First-principles data

We ran Stillinger-Weber (force field) on Cd4Hg2SeS5 (P3m1) (+1.5% (11-20) biaxial strain) and found that its atomic volume is 26 Å³ per atom.

When Cr2PBr2I (Pmm2) (nonmagnetic calculation) is calculated with rev-vdW-DF2, the atomic volume is 21 Å³ per atom.

We ran MACE-MPA-0 (machine-learned potential) on W3Ti4MoSi8 (Pm) (remark: doubtful: it relaxed to a cell whose proportions differ from the given one's by over 8%) and found that its atomic volume is 14 Å³ per atom.

In the lab, CrSb (P63/mmc) shows a volume of 19.88 Å³/atom (diffraction). When NiAs-type CrSb (alternating spin-up and spin-down (0001) planes) is calculated with GGA-PBE, the atomic volume is 20 Å³ per atom.